DFT results

Within DFT-LDA, Mg5S4Te [I-4m2] (+0.75% biaxial strain in the (001) plane) is found to have a calculated smallest direct gap of 1.823 eV.
Within hybrid DFT (HSE06), LiLa2NbO6 [P21/c] (+4.5% shear strain between [001] and [010]) is found to have a calculated smallest direct gap of 5.159 eV, an energy relative to the unstrained structure of 5.515 meV/atom and a shear stress τ of 3.043 GPa.
ScBiSbInO6 [R3] (at 6 GPa) was studied in hybrid DFT (HSE06), where its calculated smallest direct gap equals 3.954 eV.
Within r2SCAN+SOC, NaAg₂ScCl₆ [R3] is found to have a calculated smallest direct gap of 3.088 eV.
Within PBEsol+D3(BJ), Ba₂Sr₂AsSbCl₂ [P2/m] is found to have a calculated smallest direct gap of 0.934 eV.
Within DFT (PBEsol), Ga₂Al₂BP₅ [R3m] is found to have a calculated smallest direct gap of 0.852 eV.
Within evGW0@r2SCAN, ordered Ga₀.₂₅Al₀.₇₅N [P4̄3m] ((001) in-plane biaxial strain of +1.5%) is found to have a calculated smallest direct gap of 4.869 eV. As measured, Ga0.25Al0.75N (alloy, wurtzite, P63mc) has a band gap of 5.25 eV (film, 300 K, deep-UV photoluminescence).
CsLuTeSe [R3m] was studied in HSEsol, where its calculated smallest direct gap equals 2.409 eV.